DFT results

Calculations on trigonal SSeW (P3m1) with PBE+D3(BJ) yield a calculated energy band gap of 0.65 eV. As measured, SSeW (P3m1) has an optical gap of 1.84 eV (film, 1 layer, photoluminescence band centre).

Calculations on monoclinic CNNbTa (Cm) with rev-vdW-DF2 yield a density of states at the Fermi energy of 0.533 states/eV per atom and a ⟨vF⟩ of 3.516 10⁵ m/s.